First-principles data

Formula & Space group & System & expt. & Theory & Remark & Enthalpy of formation [eV/atom] \\
\hline
La$_2$TiInO$_6$ & P4/mmm, no. 123 & - & - & LAK & doubtful: it includes the strain energy of another functional's geometry & -3.04 \\
Ba$_4$PbZr$_5$O$_{15}$ & Cmmm, no. 65 & - & - & MACE-MPA-0 (machine-learned potential) & - & -3.21 \\
Sn$_2$S$_2$SeTe & P3m1, no. 156 & P3m1 configuration, 30% heteroatomic pairs & - & r2SCAN+rVV10 & doubtful: it includes the strain energy of another functional's geometry & -0.37 \\
AgZn & P-6m2 & - & AgZn (phase not stated): formation enthalpy -14.2 kJ/mol (298 K) & PBEsol & - & -0.05 \\
TiNbSe$_4$ & Cmmm, no. 65 & - & - & PBE & - & -0.82 \\
beta-gallium monoselenide & P6$_3$/mmc, no. 194 & - & GaSe (phase not stated): formation enthalpy -161.2 kJ/mol & r2SCAN+D4 & doubtful: it includes the strain energy of another functional's geometry & -0.67 \\
HfNbTi$_2$O$_8$ & Pmmm, no. 47 & - & - & SevenNet-0 (machine-learned potential) & - & -3.02 \\
MnZrO$_3$ & R3c, no. 161 & - & - & PBE & - & -2.59 \\
BiSbTe$_4$ & C2/m, no. 12 & - & - & PBE & doubtful: it includes the strain energy of another functional's geometry & -0.05 \\
CuAu-ordered copper indium selenide & - & - & CuInSe2 (I-42d): formation enthalpy -200 kJ/mol & LDA & - & -0.35 \\
In$_3$P$_2$As & Pmn2$_1$, no. 31 & - & - & PBEsol+D3(BJ) & doubtful: it includes the strain energy of another functional's geometry & -0.14 \\
NiCuAl$_2$ & P2/m, no. 10 & - & - & r²SCAN & doubtful: it includes the strain energy of another functional's geometry & -0.27 \\
Li$_2$SnBr$_4$Cl$_2$ & I4/mmm, no. 139 & - & - & MACE-MPA-0 (machine-learned potential) & - & -1.08 \\
CaZnH$_4$ & Cmmm, no. 65 & - & - & PBE & - & -0.10 \\
YMn3Nb3Ge6 & P6mm & - & - & r²SCAN & doubtful & -0.35 \\
Ge$_5$SnN$_8$ & I$\bar{4}$, no. 82 & - & - & r²SCAN & doubtful: it includes the strain energy of another functional's geometry & -0.03 \\
Mn$_2$Ni$_4$CdGa & R$\bar{3}$m, no. 166 & - & - & vdW-DF-cx & doubtful: it includes the strain energy of another functional's geometry & -0.07 \\
Si4C3Ge & P3m1 & - & - & MACE-MPA-0 (machine-learned potential) & doubtful: it includes the strain energy of another functional's geometry & 0.01 \\
TiTaSiGe & Pmm2, no. 25 & - & - & r2SCAN+rVV10 & doubtful: it includes the strain energy of another functional's geometry & -0.35 \\
Li$_2$Ga$_2$SSe$_3$ & P3m1, no. 156 & - & - & r2SCAN+D4 & - & -0.64 \\
M-yttrium orthotantalate & C2/c, no. 15 & - & formation enthalpy -2067 kJ/mol (powder, 298 K, oxide melt solution calorimetry) & r²SCAN & doubtful: it includes the strain energy of another functional's geometry & -3.60 \\
VMoS$_3$Se & P3m1, no. 156 & - & - & LDA & - & -1.07 \\
silver subfluoride (Ag$_2$F) & - & - & formation enthalpy -211 kJ/mol (298.15 K) & PBEsol & - & -0.80 \\
In$_4$C$_3$N & Pm$\bar{3}$m, no. 221 & - & - & PBE & doubtful: it includes the strain energy of another functional's geometry & 1.18 \\
Ge$_2$V$_2$Te$_5$ & P$\bar{3}$m1, no. 164 & - & - & rev-vdW-DF2 & - & -0.10 \\
ZrNbCN & Pmm2, no. 25 & - & - & r²SCAN & - & -0.77 \\
WNbO$_4$ & P$\bar{6}$m2, no. 187 & - & - & vdW-DF2 & doubtful: it includes the strain energy of another functional's geometry & -2.30 \\
L11 NiCu & R$\bar{3}$m, no. 166 & - & - & PBE & doubtful: it includes the strain energy of another functional's geometry & 0.04 \\
MgZr2N3Cl & P4/mmm & - & - & MACE-MPA-0 (machine-learned potential) & - & -1.47 \\
SnZrMoSe$_6$ & P3m1, no. 156 & - & - & PBE & doubtful: it includes the strain energy of another functional's geometry & -0.62 \\
HfZrGe$_2$O$_8$ & P422, no. 89 & - & - & PBE & doubtful: it includes the strain energy of another functional's geometry & -2.48 \\
Ni$_3$AgZn$_4$ & Cmmm, no. 65 & - & - & PBEsol & - & -0.20 \\